Simulation summary

* CaO (calcia) [P63/mmc]: HSE06 volume 16 Å³ per atom [lab value: CaO (Fm-3m): volume = 13.97 Å³/atom (293 K, diffraction)]
* LaYSi2 (lanthanum yttrium silicide) [Amm2]: r²SCAN+D3(BJ) volume 24 Å³ per atom